Computed values

Compound; Symmetry; Functional; Remark; Theoretical VBM–CBM gap [eV]; experiment
orthorhombic PtMn₂BiO₈; #65; HSE; -; 0.00; -
La2Cu3Ge5; Ibam; r²SCAN; -; 0.00; -
trigonal NiY₆Si₂S₁₄; #143; HSE; -; 2.90; -
monoclinic LaCa₂SbO₆; #7; HSE; -; 5.74; -
trigonal MgCuCaF₆; #163; HSE; -; 4.45; -
monoclinic UMg₂Rb₃Se₆; #12; HSE; -; 2.27; -
hexagonal FeBaO₃; #194; r2SCAN+U; -; 0.00; -
orthorhombic ZnYRbSe₃; #63; HSE; -; 3.05; -
hexagonal Rh₃Sc₃Ge₂Si; #189; HSE; -; 0.00; -
orthorhombic CuErS₂; #62; r²SCAN; 4f levels left out; 1.91; -
monoclinic NbNp₃U₂N₆; #12; HSE; -; 0.00; -
Rb2Al2Sb2O7; P-3m1; HSE; -; 4.64; -
tetragonal AgYbF₄; #140; r²SCAN; -; 0.44; -
hexagonal Ga₃Hf₅S; #193; r²SCAN; -; 0.00; -
triclinic C₈H₁₈MnN₁₆O₆; #2; HSE; -; 3.24; -
TlCe(SO4)2; R-3m; HSE; -; 4.83; -
tetragonal NpCs₂O₄; #139; HSE; -; 3.33; -
trigonal NiTlKCl₆; #163; HSE; -; 3.53; -
monoclinic CuPd₆Sr₂Ge; #12; r²SCAN; -; 0.00; -
Tl2AgPaTe4; P2/m; HSE; -; 0.81; -
KNaS2O7; P-1; HSE; -; 7.51; -
RbBiZnSe3; P21/m; r2SCAN+rVV10; -; 1.97; -
rhombohedral AsP; #166; r2SCAN+rVV10; -; 0.00; AsP (alloy, Cmce): band gap = 0.23 eV (FTIR absorption)
monoclinic UPdBa₂S₆; #12; HSE; -; 1.20; -
tetragonal La₂SeS; #123; HSE; -; 0.00; -
trigonal RbFr₂Br₃; #164; HSE; -; 5.15; -
TiV2Rh9; P4/mmm; r²SCAN; -; 0.00; -
orthorhombic In₂Ba₃Ge₃; #63; HSE; -; 0.00; -
BaWF6; C2/m; HSE; -; 2.16; -
monoclinic Pd₃AgF₉; #15; r²SCAN; -; 0.00; -
orthorhombic Ga₄CaBaO₈; #44; r²SCAN; -; 3.84; -
monoclinic C₁₂H₈Cl₂N₂; #14; r2SCAN+rVV10; -; 2.21; -